Computed values

With DFT (PBEsol), we obtain for Pb2P2O7 in P21/c (+3% biaxial strain in the (001) plane) a theoretical min. direct gap of 3.926 eV.
With GLLB-SC, we obtain for defect chalcopyrite CdGa2Te4 in I-4 (-0.75% uniaxial strain along [001]) a theoretical min. direct gap of 1.772 eV.
Calculations on AlGaO3 in R3c with PBE0 yield a theoretical min. direct gap of 6.887 eV. As measured, AlGaO3 (alloy, R-3c) has a band gap of 6.45 eV (film, XPS energy-loss onset).
With DFT (PBEsol), we obtain for Na2LiScCl6 in Fm-3m a theoretical min. direct gap of 3.694 eV.
With HSE06@PBE, we obtain for ordered MoS1.5Se0.5 in Pmn21 (+3% biaxial strain in the (010) plane, other dimensions held) a theoretical min. direct gap of 1.426 eV.
With DFT (PBEsol), we obtain for rutile SnO2 in P42/mnm a theoretical min. direct gap of 0.918 eV. As measured, it has a band gap of 3.54 eV (rutile, 298 K, direct).
Calculations on HfSn3S2Se6 in P3m1 (-0.8% biaxial strain in the (0001) plane) with HSE06@PBE yield a theoretical min. direct gap of 1.540 eV.
With GW (G0W0@PBE), we obtain for WSSe in P-3m1 (+1.2% biaxial strain in the (0001) plane) (remark: doubtful) a theoretical min. direct gap of 2.748 eV. Experimentally, WSSe (alloy, P63/mmc) has an optical gap of 1.77 eV (1 layer, micro-photoluminescence peak).
Calculations on hawleyite (CdS) (+1.5% biaxial strain in the (111) plane) with HSE06@PBE yield a theoretical min. direct gap of 1.779 eV. Measurements on unstrained CdS (cubic, F-43m) find a band gap of 2.5 eV (298 K).
With DFT (PBEsol), we obtain for MgSn3O4 in Pmm2 a theoretical min. direct gap of 1.799 eV.
With DFT (PBEsol), we obtain for ScIn3N4 in Pm-3m (-1.5% biaxial strain in the (001) plane) a theoretical min. direct gap of 0.892 eV.
With DFT (PBEsol), we obtain for In2ScAlN4 in Pm (+1% biaxial strain in the (100) plane) a theoretical min. direct gap of 0.980 eV.
With DFT (PBE), we obtain for HfSnO4 in Cmmm (+1% uniaxial strain along [010]) a theoretical min. direct gap of 2.375 eV.
With HSE06@PBE, we obtain for β-SiC (+4.5% shear strain between [001] and [110]) a theoretical min. direct gap of 5.400 eV. Experimentally, unstrained SiC (3C, F-43m) has a smallest direct gap of 6.0 eV (298 K).
With PW91+SOC, we obtain for rock-salt BaTe in Fm-3m (-4.5% uniaxial strain along [111], other dimensions held) a theoretical min. direct gap of 1.522 eV.
Calculations on SnGeSeTe in R3m with r2SCAN+rVV10+SOC yield a theoretical min. direct gap of 0.573 eV.
With GW (G0W0@PBE), we obtain for RbCuTe in P4/nmm (+1% biaxial strain in the (001) plane) a theoretical min. direct gap of 0.735 eV.
With HSEsol, we obtain for In3AlGa2P3As3 in P31m (-0.5% biaxial strain in the (0001) plane) a theoretical min. direct gap of 0.622 eV.
Calculations on SrPbHf2O6 in Amm2 (-0.8% uniaxial strain along [010]) with HSE06@PBE yield a theoretical min. direct gap of 4.685 eV.
Calculations on WMo3S4Te4 in Pm with DFT (PBE) yield a theoretical min. direct gap of 1.024 eV.
Calculations on ordered Sn0.75Si0.25O2 in C2/m (on the lattice of Ge3SiO8) with DFT (PBE) yield a theoretical min. direct gap of 3.505 eV.
Calculations on Li2TaNbO6 in R-3 with DFT (PBEsol) yield a theoretical min. direct gap of 2.972 eV.
Calculations on InF3 in Pm-3m (on the lattice of ScF3) with DFT-LDA yield a theoretical min. direct gap of 5.326 eV. In the lab, unstrained InF3 (R-3c) shows a band gap of 8.2 eV.
With HSE06@PBE, we obtain for ordered Ba0.25Ca0.75O in C2/m (-2.25% biaxial strain in the (010) plane, other dimensions held) a theoretical min. direct gap of 4.705 eV.